| crystal | symmetry | system | functional | remark | result | measured |
|---|---|---|---|---|---|---|
| TiTa2Mo5 | I4/mmm | -1.6% uniaxial strain along [110] | r2SCAN | - | lattice constant a 6.354 Å; lattice constant c 6.396 Å; density 11.45 g/cm³; mean distance to the nearest neighbour 2.734 Å; shortest distance from Mo to its first shell of neighbours 2.734 Å; longest distance from Mo to its first shell of neighbours 2.781 Å | - |
| Sc2OIBr | C2/m, No. 12 | - | r2SCAN+D3(BJ) | - | density 4.411 g/cm³; mean distance to the nearest neighbour 2.371 Å; lattice constant a 19.77 Å; lattice constant b 3.734 Å; lattice constant c 6.397 Å; β of the conventional cell 94.34 ° | - |
| Hg5SrP4 | P-3m1, No. 164 | - | TPSS | doubtful: it includes the strain energy of another functional's geometry | formation energy 0.01 eV per atom | - |
| CuThPO | P4/nmm, No. 129 | (110) biaxial strain, ε = -2% | PBEsol | - | density of states within about 0.2 eV of the Fermi level 0.057 states/eV per atom; energy relative to the unstrained cell 10.68 meV/atom; mean in-plane stress, positive in tension -5.618 GPa | - |
| CuPd5 | P-62m, No. 189 | - | HSE06 | - | density of states within about 0.2 eV of the Fermi level 1.244 states/eV per atom | - |
| orthorhombic IrSi | - | (001) biaxial strain, ε = +0.5% | PET-OMat-S (machine-learned potential) | - | volume 14.6 Å³ per atom | unstrained IrSi (Pnma): volume = 13.99 Å³/atom (diffraction) |
| Pt2Sn3S7Se3 | P3m1, No. 156 | - | r2SCAN0 | - | theoretical band gap 1.98 eV | - |
| NbZrCAs | P-3m1, No. 164 | P-3m1 ordering, 10% unlike pairs | r2SCAN | - | volume 15.3 Å³ per atom | - |
| CdPb4Se5 | R-3m, No. 166 | - | WC | doubtful: it includes the strain energy of another functional's geometry | formation energy -0.58 eV per atom | - |
| ScHf2NbC4 | P2/m | - | PBEsol | - | volume 11.8 Å³ per atom | - |
| Ga3AlTeSeS2 | P1, No. 1 | P1 ordering, 50% unlike pairs | LDA | - | theoretical band gap 1.07 eV | - |
| SnZnBr6 | R-3, No. 148 | - | PET-MAD-S 1.6 (machine-learned potential) | - | formation energy -0.88 eV per atom | - |